At the DFT-PBEsol level, Hf replacing Zr (Hf_Zr) in monoclinic ZrLa2MgO6 (P2_1/c, #14) (sublattice concentration 1/4) shows a theoretical largest gap near E_F of 4.239 eV and a theoretical ε(lowest unoccupied) − ε(highest occupied) of 4.239 eV.
According to hybrid DFT (HSE06), monoclinic ZrSnK2Se4 (P2/m, #10) has a theoretical largest gap near E_F of 0.378 eV and a theoretical ε(lowest unoccupied) − ε(highest occupied) of 0.378 eV.
According to DFT (r2SCAN), a neutral In vacancy (V_In) in tetragonal InNiRh2C (P4/mmm, #123) (30-atom supercell) has a density of states within about 0.4 eV of the Fermi energy of 0.450 states/eV per atom.
At the SOGGA level, a neutral Pt vacancy (V_Pt) (8-fold site) in triclinic Pt3Mg5 (P-1, #2) (supercell size: 32 atoms, chemical potential limit: Pt-rich) (remark: doubtful: it includes the strain energy of another functional's geometry) shows a ΔE_f of 1.52 eV.
At the hybrid DFT (HSE06) level, the (100) surface plane of orthorhombic Ag3Au3Mg2 (Immm, #71) (9.6 Å thick film) shows a theoretical bandgap of 0.00 eV.
At the HSE03+SOC level, the (001) surface plane of orthorhombic AuCsTe (Pmma, #51) (7.3 Å thick film) shows an ionization energy of 3.60 eV.
At the DFT (r2SCAN) level, cubic Pt3IrHf12 (Fm-3, #202) shows a density of states within about 0.4 eV of the Fermi energy of 1.013 states/eV per atom and an enthalpy of mixing ΔH_mix from the Pm-3n end members Hf3Pt and Hf3Ir of 0.302 meV atom⁻¹.
At the DFT-PBEsol level, Co substituting for Al in Mg3GaAlN4 (Cc) (1 in 4) shows a net spin magnetisation per cell of 4 μ_B and a maximum atom-resolved spin moment of 2.386 μ_B.
According to DFT (LDA), the (0001) surface plane of rhombohedral Cr3C2 (R-3c, #167) (4.5 Å thick film) has a work function Φ of 5.82 eV.
At the PET-OMat-S (machine-learned potential) level, orthorhombic Rh4UYB4C2 (Cmmm, #65) shows an incompressibility of 206 GPa.
At the DFT-PBEsol level, orthorhombic InSc2N (Cmcm, #63) shows a density of states within about 0.4 eV of the Fermi energy of 0.535 states/eV per atom.
According to DFT (r2SCAN), Zn replacing Al (Zn_Al) (site 5 of 5) in monoclinic Al9MoNb2 (C2/m, #12) (sublattice concentration 1/27) has a density of states within about 0.4 eV of the Fermi energy of 0.157 states/eV per atom, a spin polarisation of the electronic states near the Fermi level of 25.09 %, a net spin magnetisation per cell of 1.189 μ_B and a maximum atom-resolved spin moment of 0.543 μ_B.
At the r2SCAN+rVV10 level, Mg substituting for Si in CdI2-type SiS2 (P-3m1) (11.1% Mg) shows a theoretical largest gap near E_F of 1.750 eV and a theoretical ε(lowest unoccupied) − ε(highest occupied) of 0.000 eV.
According to DFT-PBEsol, a (110) film of TaNiAl2 (about 8 Å thick (on the ordered crystal's own axes), with Ga for the outermost Al) has an average nearest-neighbor distance of 2.512 Å, a vertical distance between the top and bottom atoms of 6.203 Å and a separation between a replacement atom and the closest atom in the rest of the thin film of 2.486 Å.
At the DFT (r2SCAN) level, Ta replacing Al (Ta_Al) in chalcopyrite AlCuTe2 (sublattice concentration 1/8) shows a substitutional energy of 2.44 eV.
At the TASK level, Se replacing Br (Se_Br) in matlockite-type BaFBr (sublattice concentration 1/8) shows a theoretical largest gap near E_F of 4.551 eV and a theoretical ε(lowest unoccupied) − ε(highest occupied) of 1.250 eV. In the lab, undoped BaFBr (P4/nmm) shows a band gap of 8.3 eV (excitation spectrum threshold).